Computed values

| Formula | Symmetry | Case | Method | Remark | Result | lab value |
|---|---|---|---|---|---|---|
| RhCo3Sb12 | R-3 | point defect As_Sb (next to 1 Co, 1 Rh and 2 Sb), 1/24 substitution | HSE06 | - | calculated largest spacing between adjacent energy levels near the Fermi level 0.406 eV; calculated occupied-unoccupied gap 0.406 eV | - |
| Al3AsSb2 | Pm | Zn substituting for Al (site 4 of 6), 1 in 12 | PBEsol | - | calculated largest spacing between adjacent energy levels near the Fermi level 0.632 eV; calculated occupied-unoccupied gap 0.000 eV | - |
| LaYCu2O2Te2 | P4mm | I substituting for Te (site 1 of 2), 1 in 8 | HSE06 | - | calculated largest spacing between adjacent energy levels near the Fermi level 1.310 eV; calculated occupied-unoccupied gap 0.000 eV | - |
| wolframite-type MgWO4 | P2/c | point defect Cu_Mg, 12.5% Cu-doped | HISS | - | calculated largest spacing between adjacent energy levels near the Fermi level 4.555 eV; calculated occupied-unoccupied gap 4.555 eV; net spin magnetic moment per cell 1 μ_B; highest spin magnetic moment among all atomic sites 0.838 μ_B | undoped MgWO4 (wolframite, monoclinic, P2/c): band gap 4.06 eV |
| RbFeSe2 | C2/c | point defect Va_Fe×, 32-atom host supercell | r²SCAN0 | doubtful | calculated largest spacing between adjacent energy levels near the Fermi level 0.850 eV | - |
| Sn3Bi12S19Cl2 | Cm | middle impurity pair | LAK | doubtful | calculated largest spacing between adjacent energy levels near the Fermi level 1.173 eV | - |
| InGa3TeSe3 | P1 | As substituting for Se (site 6 of 6), 1 in 12 | revPBE0 | doubtful | calculated largest spacing between adjacent energy levels near the Fermi level 0.237 eV; calculated occupied-unoccupied gap 0.000 eV; net spin magnetic moment per cell 0.500 μ_B; highest spin magnetic moment among all atomic sites 0.141 μ_B | - |
| CuGa5Te8 | C2 | - | PBE0 | - | calculated largest spacing between adjacent energy levels near the Fermi level 1.524 eV; calculated occupied-unoccupied gap 1.524 eV | - |
| Mo3Te4 | R-3 | point defect Cl_Te (3-fold site), 1/16 substitution | HSE06 | - | calculated largest spacing between adjacent energy levels near the Fermi level 1.104 eV; calculated occupied-unoccupied gap 0.000 eV | undoped Mo3Te4 (hR15, R-3): band gap 0 eV (a metal, no gap) |
| LiSbS2 | R-3 | point defect Zn_Li, 16.7% Zn-doped | vdW-DF3-opt1 | - | calculated largest spacing between adjacent energy levels near the Fermi level 0.966 eV; calculated occupied-unoccupied gap 0.000 eV | - |
| GaS | R-3m | point defect Ru_Ga, 1/14 substitution | HSE06+D3(BJ) | doubtful | calculated largest spacing between adjacent energy levels near the Fermi level 0.900 eV | GaS (3-layer polytype, R-3m): band gap 2.55 eV (film, room-temperature photoluminescence) |
| Fr2NaFeCl6 | Fm-3m | Ti substituting for Fe, 1 in 4 | r²SCAN+rVV10 | doubtful: the moment doesn't fit the electron count, so bands are partly filled on this k-mesh | calculated largest spacing between adjacent energy levels near the Fermi level 1.727 eV; calculated occupied-unoccupied gap 0.000 eV | - |